{"formula": "monoclinic BiSbSe3", "sg": "#12", "case": "sheet, 2 layers", "xc": "revPBE+D3(BJ)", "calculated energy gap [eV]": 0.51}
{"formula": "(101) tetragonal BaMn2P2 surface", "sg": "#139", "case": "10.8 Å film", "xc": "r²SCAN", "calculated energy gap [eV]": 0.00}
{"formula": "In4GaAs5", "sg": "Imm2", "case": "(100) surface, 8.6 Å film", "xc": "HSE06+D3(BJ)-ATM", "calculated energy gap [eV]": 1.42, "measured": "In0.8Ga0.2As (alloy, zinc blende, F-43m): band gap = 0.52 eV (film, 300 K, photoluminescence)"}
{"formula": "orthorhombic In2Al2P3As", "sg": "#38", "xc": "mBJ", "calculated energy gap [eV]": 2.05}
{"formula": "tetragonal HfZrGe2O8", "sg": "#82", "xc": "GW (G0W0 from PBE)", "calculated energy gap [eV]": 5.75}
{"formula": "(100) tetragonal IrPdGe surface", "sg": "#129", "case": "3.8 Å film", "xc": "PBEsol", "calculated energy gap [eV]": 0.00}
{"formula": "NbTiN2", "sg": "P-3m1", "case": "(10-10) surface, 5.0 Å film", "xc": "PBEsol", "calculated energy gap [eV]": 0.00}
{"formula": "tetragonal Zn4TeSe2O", "sg": "#111", "xc": "RPBE", "calculated energy gap [eV]": 0.00}
{"formula": "TiGa3", "sg": "Pm-3m", "case": "(111) surface, 4.5 Å film", "xc": "PBEsol", "calculated energy gap [eV]": 0.00, "measured": "bulk TiGa3 (tetragonal, I4/mmm): band gap = 0 eV (a metal, no gap)"}
{"formula": "monoclinic SnGe3Si8", "sg": "#5", "xc": "r²SCAN", "calculated energy gap [eV]": 0.63}
{"formula": "(10-10) 2H-GaSb surface", "case": "11.4 Å film", "xc": "PBE", "calculated energy gap [eV]": 0.43, "measured": "GaSb (P63mc): band gap = 0.84 eV (nanostructure, monochromated valence EELS onset)"}
{"formula": "In", "case": "(100) film, about 8 Å thick, with Sn for the outermost In", "xc": "PBE", "calculated energy gap [eV]": 0.00}
{"formula": "Hg2Sb2Se5S", "case": "sheet", "xc": "HSE06@PBE", "calculated energy gap [eV]": 1.39}
{"formula": "β-InSe", "sg": "#194", "case": "sheet, 2 layers", "xc": "HSE06@PBE", "calculated energy gap [eV]": 1.66, "measured": "bulk InSe (P63/mmc): band gap = 1.34 eV (single crystal, 17 K, optical absorption edge)"}
{"formula": "A-type Y2O3", "sg": "P-3m1", "xc": "r²SCAN", "calculated energy gap [eV]": 4.66, "measured": "Y2O3 (Ia-3): band gap = 5.6 eV (approximate)"}
{"formula": "rhombohedral InS", "sg": "#160", "case": "sheet, 1 layer", "xc": "revPBE+D3(BJ)", "calculated energy gap [eV]": 1.88, "measured": "bulk InS (orthorhombic, Pnnm): band gap = 2.07 eV (4.2 K)"}